Compound  Space group  System  observed  Method  Remark  Result
Pd$_6$CuCr  P4/mmm  -  -  DFT (r2SCAN)  not the ground state  net magnetization 0.39 μB/atom
tantalum(IV) carbide  P-62m  -  TaC (Fm-3m): volume 11.04 Å³/atom (diffraction)  rev-vdW-DF2  -  cell volume per atom 12.0 Å³/atom
CrRhPd6  P4/mmm  -3% biaxial strain in the (110) plane, other dimensions held  -  r2SCAN+rVV10  doubtful  calculated VBM–CBM gap 0.00 eV
TiS$_5$  Cmcm  -  -  rev-vdW-DF2  -  optical reflectance for 589 nm light 45.26 %; 589 nm refractive index 3.474; 589 nm extinction coefficient 2.317; 193 nm refractive index 1.259; 193 nm extinction coefficient 1.496
InGeSb  Cm  -  -  PET-MAD-S 1.6 (machine-learned potential)  -  Debye temperature from elastic constants 185.9 K
InCd$_2$Sc$_3$  P4/mmm  biaxially strained by +1.2% in the (100) plane  -  BEEF-vdW  -  cell volume per atom 22.8 Å³/atom
MnTi$_7$B$_8$  Cm  -  -  PET-OMat-S (machine-learned potential)  -  formation energy per atom -0.80 eV per atom
Ni$_2$VZrGe$_4$  P4mm  with the lattice vectors of ZrTiNi$_2$Ge$_4$  -  DFT (r2SCAN)  -  mean nearest-neighbor separation 2.533 Å; mean V-site bond distance (CN = 12) 2.772 Å
In$_4$P$_2$AsSb  P3m1  -  -  hybrid DFT (HSE06)  -  calculated VBM–CBM gap 0.00 eV
Nb$_6$Si$_2$BC  C2/m  -  -  vdW-DF-cx  -  D(E) averaged from about 0.2 eV below to about 0.2 eV above E$_F$ 0.409 states/eV per atom
titanium tritelluride  P4/mmm  biaxially strained by -2% in the (110) plane  -  DFT (PBEsol)  -  cell volume per atom 26.6 Å³/atom
GeCu$_2$O$_4$  C2/c  ε$_{biax}$ = -1.5% in the (110) plane, all other strains zero  -  DFT (PBEsol)  doubtful: it relaxed to a cell whose proportions differ from the given one's by over 8%  net magnetization 0.00 μB/atom
CrPt4Ni3  I4/mmm  -1.2% uniaxial strain along [001]  -  PET-OMat-S (machine-learned potential)  -  cell volume per atom 13.5 Å³/atom
Cu$_4$IrMo  F-43m  -  -  rSCAN  -  D(E) averaged from about 0.2 eV below to about 0.2 eV above E$_F$ 0.751 states/eV per atom
Fe$_2$Sc$_4$O  I4/mmm  -  -  DFT (r2SCAN)  -  net magnetization 0.29 μB/atom
Mo$_2$WSe$_6$  P-6m2  biaxially strained by -1.5% in the (0001) plane  -  HSE06+D3  -  calculated VBM–CBM gap 1.58 eV
ZrSeTe  I2$_1$2$_1$2$_1$  +1% strain along [010], no Poisson relaxation  -  DFT (PBEsol)  -  median optical transition energy 3.223 eV; elastic strain energy 0.239 meV/atom; σ (uniaxial, tension positive) 0.255 GPa
RhPt$_3$Nb$_4$  Pmmm  -  -  SCAN+rVV10  -  D(E) averaged from about 0.2 eV below to about 0.2 eV above E$_F$ 0.561 states/eV per atom
ZnHg$_4$SeTe$_4$  R3m  -  -  SevenNet-l3i5 (machine-learned potential)  -  single-crystal elastic constant C44 10.77 GPa; ν (Hill average) 0.343; polycrystalline longitudinal elastic wave velocity v$_l$ 2.749 km s⁻¹; transverse wave speed c$_T$ in a polycrystalline solid 1.345 km s⁻¹; Debye temperature from elastic constants 138.6 K
Ga$_3$In$_3$PSb$_5$  Pm  -  -  PET-MAD-S 1.6 (machine-learned potential)  -  Debye temperature from elastic constants 229.8 K
ZnKN$_3$O$_6$  R3  -  -  DFT (PBEsol)  doubtful  conduction-band effective mass 4.04 m_e
CuAg$_7$  Cmmm  -  -  DFT (r2SCAN)  -  bulk modulus 107 GPa
cobalt distannide  I4/mcm  uniaxial [001] strain of -1.5%  -  vdW-DF3-opt2  -  D(E) averaged from about 0.2 eV below to about 0.2 eV above E$_F$ 0.482 states/eV per atom
W$_2$TiHfC$_3$  Cm  -  -  PET-OMat-S (machine-learned potential)  -  bulk modulus 241 GPa